Computed values

GaSn [No. 194] by WC => lowest optical phonon at the zone centre (negative if imaginary) 87.08 cm⁻¹
InAlPAs [Pm], +3% uniaxial strain along [010] by PET-OMAD-S+D3(BJ) (machine-learned potential) => energy relative to the unstrained cell 5.292 meV/atom, uniaxial stress, positive in tension 2.434 GPa
SnZrS2 [R-3m], at 0.5 GPa by LDA (VWN) => density of states within about 0.2 eV of the Fermi level 0.565 states/eV per atom, mean Fermi velocity 5.439 10⁵ m/s
HfN2Ti [No. 123], +0.8% strain applied along the [110] axis by r2SCAN meta-GGA => density of states within about 0.2 eV of the Fermi level 0.399 states/eV per atom, mean Fermi velocity 7.603 10⁵ m/s, energy relative to the unstrained cell 1.130 meV/atom, uniaxial stress, positive in tension 4.502 GPa
CN2Ta6 [No. 149] by SevenNet-0 (machine-learned potential) => elastic constant C44 81.62 GPa, Poisson's ratio (Hill average) 0.371, longitudinal speed of sound in a polycrystal 5.056 km/s, transverse speed of sound in a polycrystal 2.292 km/s, elastic Debye temperature 321.3 K
Zr2Ti2Hf3Si5 [C2], at 1.5 GPa by GGA-PBEsol => density of states within about 0.4 eV of the Fermi level 0.696 states/eV per atom
CaO6SnSrTi [No. 82], ε_biax = -0.5% in the (100) plane by GGA-PBE => lattice constant c 8.029 Å, density 5.191 g/cm³, mean distance to the nearest neighbour 2.089 Å, shortest distance from Sr to its first shell of neighbours 2.591 Å, longest distance from Sr to its first shell of neighbours 3.089 Å, strain normal to the (100) plane 0.395 %
Sn3Ge3N8 [R3], -1.6% biaxial strain in the (0001) plane by GGA-PBEsol => strain normal to the (0001) plane 0.744 %
BaCu2O4Sr [No. 38], +1.6% strain applied along the [100] axis by GGA-PBEsol => density of states within about 0.2 eV of the Fermi level 0.184 states/eV per atom
MgCdTe2 [I-42d] by r2SCANh => computed smallest direct gap 2.686 eV
Ga3In2Sb5 [No. 44], -1.2% strain applied along the [100] axis by optB88-vdW => uniaxial stress, positive in tension -0.752 GPa
Ag2PdSn [F-43m] by optB88-vdW => computed band gap 0.0 eV
Al4As3P [No. 121], constrained to the Ga4PAs3 lattice by mBJ => computed band gap 2.2 eV
CuW [No. 129] by GGA-PBE => density of states within about 0.2 eV of the Fermi level 0.586 states/eV per atom, mean Fermi velocity 4.057 10⁵ m/s
AlIn2O6Y [No. 146] by r2SCAN meta-GGA => volume 12 Å³/atom
CdCl2 (cadmium dichloride) [No. 58] by PET-MAD-S 1.6 (machine-learned potential) => volume 25 Å³/atom; vs measured: CdCl2 (R-3m): volume 24.94 Å³/atom (diffraction)
GeN4Si2 [No. 160], -2.4% strain applied along the [1-100] axis by HSE06@PBE => computed band gap 3.7 eV
Na3As-type trisodium antimonide, ε_biax = +1.5% in the (0001) plane by GW (G0W0@PBE) => computed band gap 1.0 eV; vs measured: Na3Sb (hexagonal, P63/mmc): band gap 1.1 eV (n-type photocathode)
MoO12W3 [No. 148] by revPBE (remark: doubtful: it includes the strain energy of another functional's geometry) => energy of formation -1.9 eV/atom
MgZnO2 [P-4m2], +2.4% biaxial strain in the (001) plane by rigid-ion Morse (force field) => volume 12 Å³/atom
orthorhombic magnesium silicon nitride [No. 33] by GGA-PBEsol => computed smallest direct gap 4.483 eV; vs measured: MgSiN2 (Pna21): smallest direct gap 6.35 eV (film, optical transmittance)
GaInSe2 [No. 160] by PBE+D3(BJ) => lattice constant a 3.895 Å, lattice constant c 24.39 Å, density 5.323 g/cm³, mean distance to the nearest neighbour 2.570 Å
olivine-type lithium manganese arsenate, +1% strain applied along the [001] axis by HSE06 hybrid DFT (remark: not the ground state) => net moment 0.7 μB/atom
Sn (elemental tin) [No. 194] by revPBE => volume 37 Å³/atom; vs measured: Sn (I41/amd): volume 27.06 Å³/atom (298 K, diffraction)